DFT results

compound	space group	case	observed	functional	remark	result
SnSi3	#164	+3% uniaxial strain along [0001]	-	DFT-PBEsol	without LO-TO splitting	ω_max(Γ) 446 cm-1
YPt2Zn3	#44	-	-	DFT-PBEsol	-	DOS near EF (about ±0.2 eV) 0.367 states/eV per atom; GH 53.61 GPa; E_VRH 142.8 GPa; Drude ħω_p (rms average over x, y and z) 3.937 eV; direction-averaged ρλ 17.79 10⁻¹⁶ Ω m²; Poisson's ratio from the Hill-averaged bulk and shear moduli 0.332
Cd2Be2S3Se	R3m	-1.5% uniaxial strain along [1-100]	-	DFT-r2SCAN	-	strain averaged over the two transverse directions 0.437 %
InGa4Sb5	#119	-	-	DFT-PBEsol	-	C44 34.82 GPa; Poisson's ratio from the Hill-averaged bulk and shear moduli 0.263; Vickers hardness (empirical model) 4.181 GPa; longitudinal sound speed in the polycrystalline material 3.923 km s⁻¹; isotropic aggregate VS 2.223 km s⁻¹; elastic Debye temperature θD 237.6 K
La2CoRh2Ni	C2/m	-	-	DFT-PBEsol	-	mean separation ⟨d⟩ between rhodium and its 12 closest neighbors 2.839 Å; mean separation ⟨d⟩ between cobalt and its 12 closest neighbors 2.838 Å
Ca2Zn3S4Te	R3m	-	-	DFT-r2SCAN	-	formation energy -1.2 eV atom⁻¹
Ba3Sc2O7	#139	-	-	MACE-MPA-0 (machine-learned potential)	-	incompressibility 94 GPa
SiC	#65	+1.6% biaxial strain in the (001) plane, other dimensions held	unstrained SiC (phase not stated): band gap = 3.26 eV	MS2	-	calculated bandgap energy 0.0 eV
TaZrMn4	#216	-	-	DFT-HSE06	doubtful	GH 88.94 GPa; E_VRH 209.1 GPa; C11 209.3 GPa; C12 56.23 GPa; C44 98.33 GPa; Poisson's ratio from the Hill-averaged bulk and shear moduli 0.175
Ga3AlN3Sb	#160	-	-	PET-OMat-S (machine-learned potential)	-	formation energy -0.4 eV atom⁻¹
Al3NPAs	#156	-	-	DFT-r2SCAN	-	cell volume per atom 18 Å3/atom
Co2C	#58	-1.5% biaxial strain in the (001) plane	-	PET-OMat-S (machine-learned potential)	without LO-TO splitting	ω_max(Γ) 694 cm-1
AgInSiTe4	I-4	-	-	DFT-PBEsol	doubtful: two programs disagree under PBEsol	Tr(κL)/3 at room temperature 2.034 W m⁻¹ K⁻¹; κL along the c axis at room temperature 1.744 W m⁻¹ K⁻¹; direction-averaged lattice contribution to the thermal conductivity at room temperature with every element isotopically pure 2.071 W m⁻¹ K⁻¹
AgPt2Zn2Ga2	#166	-	-	DFT-r2SCAN	-	ρab (phonon-limited, 300 K) 8.611 micro-ohm cm; ρph(300 K) along c 41.92 micro-ohm cm; total EPC strength λ 0.426; electronic MFP λe (T = 300 K) 11.51 nm
MgCr2SnO6	#146	on the lattice of MnCr2SnO6	-	MACE-MPA-0 (machine-learned potential)	-	min. optical phonon freq. at Γ (imag. as negative) 179.3 cm-1
Al4GeO8	#12	-	-	DFT-r2SCAN	-	cell volume per atom 10 Å3/atom
RbAgTe	P-6m2	-	-	DFT-PBEsol	-	C13 8.70 GPa; C33 29.43 GPa; C44 9.88 GPa; Poisson's ratio from the Hill-averaged bulk and shear moduli 0.270; longitudinal sound speed in the polycrystalline material 2.979 km s⁻¹; isotropic aggregate VS 1.673 km s⁻¹
ZrCo2P2	#139	-	-	MACE-MPA-0 (machine-learned potential)	-	GH 78.99 GPa; E_VRH 209.4 GPa; C11 335.0 GPa; C12 98.16 GPa; C13 150.2 GPa; C33 341.2 GPa
Ba5Se4Te	Immm	-	-	DFT-r2SCAN	-	lattice parameter a 4.752 Å; lattice constant b 6.749 Å; unit-cell edge length c 23.81 Å; ρ 4.916 g cm⁻³; average nearest-neighbor distance 3.326 Å
PdSn2	#225	-1.5% uniaxial strain along [001]	unstrained PdSn2 (I41/acd): volume = 21.37 Å³/atom (diffraction)	PET-OMAD-S (machine-learned potential)	-	cell volume per atom 22 Å3/atom
Sc4P3Se	Pm-3m	-	-	BEEF-vdW	-	cell volume per atom 19 Å3/atom
Cs2TeO4	#121	on the lattice of Rb2TeO4	-	DFT-PBEsol	without LO-TO splitting	ω_max(Γ) 792 cm-1
HfAuCuIn	#216	on the lattice of HfPdCuIn	-	DFT-PBEsol	-	DOS near EF (about ±0.2 eV) 0.318 states/eV per atom; ⟨vF⟩ 7.288 10⁵ m/s; Drude ħω_p (rms average over x, y and z) 5.455 eV; direction-averaged ρλ 13.22 10⁻¹⁶ Ω m²
RhAl3	#223	-	-	DFT-PBEsol	-	DOS near EF (about ±0.2 eV) 0.170 states/eV per atom; GH 94.04 GPa; E_VRH 232.1 GPa; C11 294.9 GPa; C12 70.67 GPa; C44 83.60 GPa